crystal  space group  system  measured  method  remark  result
B2 ruthenium aluminide  -  -  shear modulus 106 GPa (polycrystal, experimental column of Table 8), Young's modulus 267 GPa (B2)  r²SCAN  -  average DOS within approximately ±0.2 eV of the Fermi level 0.757 states/eV per atom; mean magnitude of the group velocity on the Fermi surface 5.814 10⁵ m/s; isotropic shear modulus μ (Hill approximation) 117.5 GPa; VRH-averaged elastic modulus E 300.0 GPa; c<sub>11</sub> 348.7 GPa; c<sub>12</sub> 161.2 GPa
La<sub>2</sub>ScAlO<sub>6</sub>  P4/mmm  at 5 GPa  -  GGA-PBE  -  lattice parameter a 3.936 Å; c 7.743 Å; volumetric mass density 6.170 g/cc; ⟨d<sub>NN</sub>⟩ 2.073 Å; minimum distance from Al to its nearest neighbors 1.818 Å; largest Al–ligand distance in the first coordination shell 1.968 Å
PdAg5Sn2  Pmm2  -  -  DFT-LDA  -  average DOS within approximately ±0.2 eV of the Fermi level 0.291 states/eV per atom
B1 lithium chloride  -  -  LiCl (Fm-3m): highest zone-centre phonon 201 cm⁻¹ (film, far-infrared transmission)  PBE+D3(BJ)  without LO-TO splitting  maximum zone-center phonon frequency (no LO-TO splitting) 215 cm^-1
Cd<sub>4</sub>HgZnS<sub>6</sub>  Cm  at 4 GPa  -  Stillinger-Weber (force field)  -  volume per atom 22.7 Å³ per atom
TaNbO<sub>4</sub>  Pmmm  at 6 GPa  -  r²SCAN  -  average DOS within approximately ±0.4 eV of the Fermi level 0.374 states/eV per atom
Ga<sub>7</sub>As<sub>6</sub>Sb  R3m  on the lattice of In7As6Sb  -  GGA-PBE  -  calculated electronic band gap 0.00 eV
LuGa<sub>2</sub>AlO<sub>6</sub>  Cm  +3% biaxial strain in the (001) plane, other dimensions held  -  HSE06@PBE  -  calculated minimum vertical band gap 4.021 eV